CeCoGe2 (Cmcm): theory against experiment

Band gap. Calculations give 0.00 eV with r²SCAN. In the lab it is 0 eV (a metal, no gap).